When Li1 S1 Se1 Tl1 (space group No. 9) is calculated with TASK, the conduction-band effective mass is 0.40 m₀. We ran PBEsol on RuRh2Ga3 (space group P4/mmm) and found that its incompressibility is 218 GPa. We ran r2SCAN on Al1 Au1 La1 Si2 (space group No. 107) and found that its density of states within about 0.2 eV of the Fermi energy is 0.244 states/eV per atom, its Drude plasma energy ħω_p averaged over directions is 5.063 eV, its in-plane Drude plasma frequency is 5.798 eV, its ħω_p,c is 3.107 eV, its orientation-averaged ρλ product is 17.24 10⁻¹⁶ Ω m² and its ρλ perpendicular to the c-axis is 13.57 10⁻¹⁶ Ω m². When GaBNP (space group Pmc21) is calculated with HSE12, the computed minimum vertical band gap is 1.745 eV. In experiments on MgGeO3 (Pbca), the optical gap is 5.68 eV (polycrystal, 295 K, diffuse reflectance). We ran mTASK on MgGeO3 (space group P21/m) and found that its computed VBM–CBM gap is 5.67 eV. When ScAlN2 (space group P4/mmm) (+1.2% biaxial strain in the (001) plane) is calculated with WC, the E_strain is 3.746 meV/atom and the half-trace of the in-plane stress tensor (compression negative) is 5.076 GPa. We ran PBEsol on Cu2 Hf1 Rh4 Zr5 (space group No. 107) (biaxially strained by +3% in the (110) plane) (remark: without LO-TO splitting) and found that its highest phonon wavenumber at q = 0 (without LO–TO splitting) is 220 cm^-1. We ran r2SCAN on O3 Pd1 Sr1 (space group No. 182) and found that its computed VBM–CBM gap is 1.99 eV. When Ba2 O1 S1 (space group No. 166) is calculated with r2SCAN, the E_f is -2.53 eV/atom. We ran HISS on Ga2 Mg1 Sr1 Zn1 (space group No. 119) and found that its computed VBM–CBM gap is 0.00 eV. We ran r2SCAN on Mn1 Te4 Zn3 (space group No. 111) (biaxially strained by +1.6% in the (110) plane) and found that its volume is 29.9 Å³/atom. When In2GeCl2Br2 (space group Immm) is calculated with LDA (remark: doubtful), the hole effective mass (harmonic mean over directions) is 0.687 m₀. We ran PET-OMat-S+D3(BJ) (machine-learned potential) on In2 S2 Se1 (space group No. 166) and found that its G_Hill is 23.15 GPa, its E_Hill is 58.17 GPa, its elastic constant C11 is 113.3 GPa, its elastic constant C12 is 38.16 GPa, its elastic constant C13 is 18.79 GPa and its elastic constant C33 is 38.22 GPa. We ran rVV10 on Bi2 Ge1 Se4 (space group No. 166) and found that its E_f is -0.34 eV/atom. We ran r2SCAN on Mg1 Pb3 S5 Sn1 (space group No. 160) (remark: without LO-TO splitting) and found that its highest phonon wavenumber at q = 0 (without LO–TO splitting) is 283 cm^-1. When C1 Sn7 (space group No. 38) is calculated with r2SCAN (remark: without LO-TO splitting), the highest phonon wavenumber at q = 0 (without LO–TO splitting) is 456 cm^-1.